First-principles data

[MS-PBEl] PbNi2F6 (space group #162) (remark: doubtful): average electron effective mass = 2.31 mₑ
[r2SCAN] AlB3P3As (space group #8) (remark: doubtful): average electron effective mass = 0.35 mₑ
[HSE06] Bi2S3 (space group #159), +1.6% biaxial strain parallel to (0001): average electron effective mass = 0.27 mₑ; vs observed: Bi2S3 (Pnma): electron mass 0.76 m_e (polycrystal, 3.4e+19 carriers per cm³, 295 K)
[PBEsol] YbI2 (space group #62): average electron effective mass = 0.48 mₑ
[r2SCAN+D3(BJ)] C10H10O4Te2 (space group #2), at 1.5 GPa (remark: doubtful: the cell may not be fully relaxed): average electron effective mass = 1.29 mₑ
[BEEF-vdW] PbTiGe2O7 (space group C2) (remark: doubtful): average electron effective mass = 3.47 mₑ
[r2SCAN] K5CuBi2 (space group #166): average electron effective mass = 0.16 mₑ
[PBEsol] KMgCuS2 (space group P2/c): average electron effective mass = 0.72 mₑ